{"formula": "Ca2MnI6", "sg": "P-31m", "xc": "rev-vdW-DF2", "remark": "without LO-TO splitting", "highest zone-center phonon [cm⁻¹]": 200}
{"formula": "GaSc3Y4O12", "sg": "#2", "xc": "MACE-MPA-0 (machine-learned potential)", "remark": "without LO-TO splitting", "highest zone-center phonon [cm⁻¹]": 645}
{"formula": "Cs2SiF6", "sg": "Fm-3m", "case": "on the lattice of Cs2GeF6", "xc": "DFT-PBEsol", "remark": "without LO-TO splitting", "highest zone-center phonon [cm⁻¹]": 700, "measured": "unstrained Cs2SiF6 (Fm-3m): highest zone-centre phonon = 723 cm⁻¹ (powder, infrared absorption in Nujol mull)"}
{"formula": "VSiP", "sg": "P4/nmm", "xc": "SevenNet-l3i5 (machine-learned potential)", "remark": "without LO-TO splitting", "highest zone-center phonon [cm⁻¹]": 505}
{"formula": "Ta7Ru", "sg": "Im-3m", "xc": "DFT-HSE06", "remark": "without LO-TO splitting", "highest zone-center phonon [cm⁻¹]": 181}
{"formula": "Pt4BSi", "sg": "C2/m", "xc": "MACE-MPA-0 (machine-learned potential)", "remark": "without LO-TO splitting", "highest zone-center phonon [cm⁻¹]": 452}
{"formula": "Ag3Pt6Rh", "sg": "#156", "xc": "MACE-MPA-0 (machine-learned potential)", "remark": "without LO-TO splitting", "highest zone-center phonon [cm⁻¹]": 173}
{"formula": "CH4", "sg": "#217", "xc": "PET-MAD-S 1.6+D3(BJ) (machine-learned potential)", "remark": "without LO-TO splitting", "highest zone-center phonon [cm⁻¹]": 3136}